Simulation summary

DFT-PBEsol gives orthorhombic NbTiSiGe (Pmmm) a formation energy of -0.5 eV per atom.

PET-OMat-S (machine-learned potential) gives cubic GeSn5N8 (F-43m) (+3% uniaxial strain along [001]) a volume of 13 Å³ per atom.

DFT-r2SCAN predicts that trigonal GaB2P3 (P3m1) (remark: doubtful: the result may have an error that comes from the set-up or the analysis) has a mean distance from the P site to its first shell of neighbours of 2.079 Å.

vdW-DF-cx gives tetragonal Zn2Cd3Sn3O8 (P4mm) (at 2 GPa) a volume of 14 Å³ per atom.

PBE+U gives orthorhombic Gd5Cu2In3 (Cmcm) a volume of 26 Å³ per atom.

DFT-PBE gives cubic Mo2Co21C6 (Fm-3m) a lattice constant a of 10.34 Å.

DFT-PBE predicts that a sheet of PbO (+2.4% uniaxial strain in its plane, at right angles to a shortest lattice vector, other dimensions held) has an electron affinity of 1.9 eV.

DFT-PBEsol predicts that Ga3AlIn2N6 (P31m) (+3% uniaxial strain along [1-100]) has an electron effective mass of 0.13 electron masses.

r2SCAN+rVV10 gives orthorhombic BaCuO2 (barium cuprate) (Cmmm) a density of states within about 0.2 eV of the Fermi level of 0.350 states/eV per atom.

DFT-PBEsol gives monoclinic NaLiAl2O4 (C2/m) a volume of 9 Å³ per atom.

DFT-PBE predicts that M'-yttrium tantalate (at 2.5 GPa) has a calculated band gap of 4.0 eV. Experimentally, YTaO4 (P2/c) has an optical gap of 5.1 eV (at an unstated temperature, from absorption and luminescence, on a powder).

DFT-r2SCAN gives cubic K2SeBr6 (potassium hexabromoselenate) (Fm-3m) (+1% uniaxial strain along [110], other dimensions held) (remark: doubtful) a hole mass (harmonic mean over directions) of 1.093 m_e.

mBJ gives monoclinic Cu2In2S3Se (C2) a hole mass (harmonic mean over directions) of 0.473 m_e.

DFT-PBEsol gives hexagonal KLiTe2 (P63/mmc) a volume of 34 Å³ per atom.

DFT-r2SCAN gives hexagonal NbMo3N4 (P63mc) (at 5 GPa) a density of states within about 0.4 eV of the Fermi level of 0.426 states/eV per atom.

rigid-ion Morse (force field) gives GeSiO4 (Cmmm) (+0.75% biaxial strain in the (001) plane) a volume of 9 Å³ per atom.

DFT-PBE gives Pb4SSeTe2 (C2/m) a volume of 32 Å³ per atom.

DFT-PBEsol gives rhombohedral LaCo3B4O12 (R32) (+3% biaxial strain in the (0001) plane) an electron effective mass of 1.68 electron masses.

DFT (LDA) gives NiO (F-43m) a density of 6.108 g/cm³, a mean distance to the nearest neighbour of 1.875 Å, a lattice constant a of 4.331 Å and a mean distance from the Ni site to its 4 nearest neighbours of 1.875 Å. As measured, NiO (fcc, Fm-3m) has a density of 6.72 g/cm³.

WC gives trigonal CdMnTe2 (P-3m1) (remark: doubtful: it includes the strain energy of another functional's geometry) a formation energy of -0.1 eV per atom.

PET-OMAD-S (machine-learned potential) gives monoclinic Sc4InYN6 (Cm) (remark: without LO-TO splitting) a highest zone-center phonon of 627 cm⁻¹.

GW (G₀W₀@PBE) gives cubic boron phosphide a calculated band gap of 2.0 eV. Experimentally, it has a band gap of 2.0 eV (adamantine, 300 K).

PET-OMat-S (machine-learned potential) predicts that NiW2 (Fm-3m) has a lowest optical phonon at the zone centre (negative if imaginary) of 127.5 cm⁻¹.

r2SCAN+rVV10 predicts that trigonal Ti2CN (P-3m1) (+2.25% uniaxial strain along [0001]) has a density of states within about 0.2 eV of the Fermi level of 0.366 states/eV per atom and a mean Fermi velocity of 4.206 10⁵ m/s.